Computed values

Formula; Space group; Case; Theory; Remark; Result; experimental value
CrSb2; Pnn2; -; PET-OMat-S (machine-learned potential); -; volume 23.7 Å³/atom; CrSb2 (Pnnm): volume = 22.59 Å³/atom (diffraction)
TaCa2O3; Immm; at 8 GPa; PET-OMat-S (machine-learned potential); -; volume 11.8 Å³/atom; -
PtTaTe5; Cmcm; -1.5% biaxial strain in the (010) plane; r2SCAN+D3(BJ); -; volume 27.4 Å³/atom; -
YMgNO; Pca2_1; -; r²SCAN; doubtful; hole mass (harmonic mean over directions) 0.460 m_e; -
Be2ZnS2Se; C222; -; PET-OMAD-S (machine-learned potential); -; lowest optical phonon at the zone centre (negative if imaginary) 61.59 cm⁻¹; -
IrHf; P4/mmm; -; GGA-PBEsol; -; "density of states within about 0.2 eV of the Fermi level 0.749 states/eV per atom; mean Fermi velocity 5.158 10⁵ m/s; shear modulus (Hill average) 67.76 GPa; Young's modulus (Hill average) 184.9 GPa; elastic constant C11 304.2 GPa; elastic constant C12 161.0 GPa"; -
InZr4SiC2; P-6m2; -; SevenNet-l3i5 (machine-learned potential); -; lowest optical phonon at the zone centre (negative if imaginary) 65.14 cm⁻¹; -
HfCa2S2Se2; I4/mmm; -; HSE06; -; calculated smallest direct gap 1.127 eV; -
TiWAl10; P312; -; GGA-PBEsol; -; bulk modulus 114 GPa; -
SrMg3PbN4; P1; Cm order with 46% unlike pairs; r²SCAN; doubtful: a label or description may not fit the structure that was computed; calculated band gap 0.72 eV; -
YGaSiGe; P4/mmm; -; HSE06; -; volume 19.0 Å³/atom; -
Co2TiZr2Si3; Cmc2_1; -; HSE06; -; density of states within about 0.4 eV of the Fermi level 0.504 states/eV per atom; -